Calculated properties

When TaTe2 (C2/m) is measured, the volume is 26.32 Å³/atom (diffraction). At the sX-LDA level, 1T-TaTe$_2$ (space group P$\bar{3}$m1) shows an atomic volume of 25.7 Å^3/atom. Experimentally, V2O5 (Pmmn) has a band gap of 2.17 eV (n-type, bulk oxide). According to optB86b-vdW, shcherbinaite (V$_2$O$_5$) (+3% biaxial strain in the (100) plane, other dimensions held) has a calculated energy band gap of 1.90 eV.